DFT results

## Ca6Se3Te2 [#12]
PBEsol results
remark: without LO-TO splitting
highest-frequency Γ mode without LO–TO splitting: 234 cm-1

## Ti3Cr2Si2C7 [R3m]
r2SCAN results
volume per atom: 11.7 A^3/atom

## Ca2CoPt3 [R-3m]
HSE06 results
remark: not the ground state; without LO-TO splitting
highest-frequency Γ mode without LO–TO splitting: 249 cm-1

## As2Ga6P3Sb [#156]
PBEsol results
remark: without LO-TO splitting
highest-frequency Γ mode without LO–TO splitting: 368 cm-1

## N3Sc4 [#139]
PBEsol results
formation energy: -1.77 eV per atom

## InOSc2Ti [#123]
LDA results
remark: doubtful: it includes the strain energy of another functional's geometry
formation energy: -1.59 eV per atom

## alpha-diplatinum silicide, sheared by +1.8% between the [110] and [001] axes
HISS results
softest optical mode frequency at q = 0 (negative if unstable): 146.5 cm-1

## InAlSb2 [I-42d]
PBEsol results
volume per atom: 31.6 A^3/atom

## AsAu2Na4P [#38]
PBEsol results
theoretical lowest direct band-gap energy E_dir: 0.281 eV

## HfNbSe2Te2 [P-3m1]
r2SCAN-L results
density of states N(E) averaged over approximately EF ± 0.2 eV: 0.568 states/eV per atom

## MgZnO2 [Cmmm]
HSE06 results
theoretical band gap: 3.77 eV
measured: MgZnO2 (alloy, P63mc): band gap 4.5 eV (film)

## LaLiO6Sn2 [#146]
r2SCAN results
formation energy: -2.34 eV per atom

## yavapaiite-type BaGeO8P2
MVS results
theoretical lowest direct band-gap energy E_dir: 5.937 eV

## CuIrMg2N2 [#47]
HSE06 results
softest optical mode frequency at q = 0 (negative if unstable): -90.97 cm-1

## BaCo2As2 [Fmmm]
PBEsol+DMFT results
highest long-lived on-site d-electron moment in the paramagnetic (PM) phase: 0.286 μ_B
max. instantaneous d moment: 1.449 μ_B
quasiparticle mass enhancement 1/Z: 1.412

## CsNaCdO2 [C2/m]
r2SCAN results
remark: without LO-TO splitting
highest-frequency Γ mode without LO–TO splitting: 479 cm-1

## ScRu2Ga [Fm-3m], on the lattice of ScCu2Ga
r2SCAN results
electron-phonon coupling parameter: 0.813
electron mean free path (EMFP) at 300 K: 2.506 nm

## BiCo2SbZr2 [#115], (1,1) superlattice
PET-OMat-S (machine-learned potential) results
volume per atom: 19.5 A^3/atom

## As2CdPb [#115]
r2SCAN results
elastic modulus C33: 64.53 GPa
elastic modulus C44: 27.28 GPa
Poisson's ratio (Voigt–Reuss–Hill average): 0.326
aggregate compressional wave velocity VP: 3.398 km s⁻¹
transverse sound velocity vt of the polycrystalline aggregate: 1.725 km s⁻¹
Debye temperature (elastic): 185.2 K

## Br6CsHgY [#149], under 1 GPa
DD-r2SCANH results
theoretical band gap: 4.50 eV

## scheelite-type zirconium orthogermanate, -1.6% (100) biaxial strain
PET-OMAD-S (machine-learned potential) results
remark: without LO-TO splitting
highest-frequency Γ mode without LO–TO splitting: 778 cm-1
measured: unstrained ZrGeO4 (I41/a): highest zone-centre phonon 802 cm⁻¹ (powder, Raman spectroscopy)

## Hg4SSe2Te [#12]
HSE06 results
density of states N(E) averaged over approximately EF ± 0.2 eV: 0.281 states/eV per atom

## F3La3SSe2 [#155]
r2SCAN results
static k value: 18.3

## Cd2MgS5Zn2 [#44], +1% (001) biaxial strain
BLYP results
theoretical lowest direct band-gap energy E_dir: 1.534 eV

## AuGaHg2Te4 [#121]
MACE-MPA-0 (machine-learned potential) results
volume per atom: 34.2 A^3/atom

## BiAsSeTe2 [R-3m]
HSE06 results
effective mass of electrons: 0.10 m0

## BeCdSeTe3Zn2 [#6], under 8 GPa
PBEsol results
remark: without LO-TO splitting
highest-frequency Γ mode without LO–TO splitting: 538 cm-1

## Na3Li3TePo2 [Imm2]
PBEsol results
theoretical band gap: 1.75 eV

## LiBa2AgP2 [P-6m2]
vdW-DF-cx results
theoretical lowest direct band-gap energy E_dir: 0.918 eV

## rhombohedral barium titanium oxide [#160], +0.8% (0001) biaxial strain
PET-OMAD-S (machine-learned potential) results
volume per atom: 13.0 A^3/atom
measured: unstrained BaTiO3 (R3m): volume 12.84 Å³/atom (diffraction)

## Fe6GeLa3Si2 [#12]
HSE06 results
theoretical band gap: 0.00 eV

## Li2O [Fm-3m], +2.4% biaxial strain in the (110) plane, other dimensions held
AM05 results
static k value: 8.5
measured: unstrained Li2O (Fm-3m): static permittivity 8.1 (single crystal, 298 K)